Simulation summary

Crystal, Symmetry, Theory, Calculated band gap Eg [eV], observed
hexagonal BN, P63/mmc, DFT-LDA, 3.45, "band gap = 6.08 eV (hexagonal layered, two-photon excitation spectroscopy)"